According to PET-OMat-S (machine-learned potential), Zr3CN [R-3] has an elastic constant C44 of 97.51 GPa. According to MACE-MPA-0 (machine-learned potential), NiPt₂CoSi₂ [R3m] has an elastic constant C44 of 65.29 GPa and a Poisson's ratio (Hill average) of 0.365. Experiment gives TiO2 (rutile, P42/mnm) a Poisson's ratio of 0.28, a longitudinal speed of sound of 9.2 km/s (polycrystal), a transverse speed of sound of 5.14 km/s (polycrystal) and a Debye temperature of 760 K. According to r2SCAN meta-GGA, anatase TiO₂ has an elastic constant C44 of 50.44 GPa, a Poisson's ratio (Hill average) of 0.359, a longitudinal speed of sound in a polycrystal of 8.527 km/s, a transverse speed of sound in a polycrystal of 3.998 km/s and an elastic Debye temperature of 595.4 K. At the PET-OMat-S (machine-learned potential) level, PtCo₄Fe₅ [P4/mmm] shows an elastic constant C44 of 112.9 GPa and a Poisson's ratio (Hill average) of 0.321. According to PET-OMat-S+D3(BJ) (machine-learned potential), In₄NP₂As [R3m] has an elastic constant C44 of 24.02 GPa. At the PET-OMat-S (machine-learned potential) level, CoFeMo₄B₄ [P4/m] shows an elastic constant C44 of 206.9 GPa and a Poisson's ratio (Hill average) of 0.285. At the PET-MAD-S 1.6+D3(BJ) (machine-learned potential) level, ordered In₀.₅Ga₀.₅S [P3m1] shows an elastic constant C44 of 11.38 GPa. At the r2SCAN+D3(BJ) level, ordered W₀.₅Mo₀.₅Se₂ [P-6m2] shows an elastic constant C44 of 16.91 GPa and a Poisson's ratio (Hill average) of 0.210. According to PET-OMAD-S+D3(BJ) (machine-learned potential), WPBr [R3m] has an elastic constant C44 of 24.35 GPa and a Poisson's ratio (Hill average) of 0.250. According to PET-OMat-S+D3(BJ) (machine-learned potential), Ga2TeSe [P3m1] has an elastic constant C44 of 10.21 GPa and a Poisson's ratio (Hill average) of 0.241. At the MACE-MPA-0 (machine-learned potential) level, Ti2Ta3Nb2C7 [R3m] shows an elastic constant C44 of 228.3 GPa and a Poisson's ratio (Hill average) of 0.242. Experiment gives BaFCl (P4/nmm) a C44 of 20.4 GPa (sound velocities). At the PET-MAD-S 1.6 (machine-learned potential) level, zhangpeishanite (BaFCl) shows an elastic constant C44 of 19.73 GPa, a Poisson's ratio (Hill average) of 0.308, a longitudinal speed of sound in a polycrystal of 3.969 km/s, a transverse speed of sound in a polycrystal of 2.092 km/s and an elastic Debye temperature of 243.3 K. At the PET-OMAD-S (machine-learned potential) level, Ga₃In₂As₄Sb [R3m] shows an elastic constant C44 of 23.86 GPa, a Poisson's ratio (Hill average) of 0.283, a Vickers hardness (empirical estimate) of 4.168 GPa, a longitudinal speed of sound in a polycrystal of 4.080 km/s, a transverse speed of sound in a polycrystal of 2.245 km/s and an elastic Debye temperature of 251.2 K. At the PET-OMAD-S (machine-learned potential) level, PbSiGe₂ [I-42d] shows an elastic constant C44 of 34.33 GPa, a highest zone-centre vibration of the computed cell of 370.3 cm⁻¹, a Poisson's ratio (Hill average) of 0.290, a longitudinal speed of sound in a polycrystal of 3.853 km/s, a transverse speed of sound in a polycrystal of 2.096 km/s and an elastic Debye temperature of 235.6 K. According to MACE-MPA-0 (machine-learned potential), Mn₇VCN [P4/mmm] has an elastic constant C44 of 71.80 GPa, a highest zone-centre vibration of the computed cell of 634.9 cm⁻¹ and an energy of mixing from VMn7N2 and VMn7C2 in the P4/mmm structure of 18.19 meV/atom. At the PET-OMat-S (machine-learned potential) level, PtCo₆Mn [P4/mmm] shows an elastic constant C44 of 121.0 GPa and a Poisson's ratio (Hill average) of 0.091.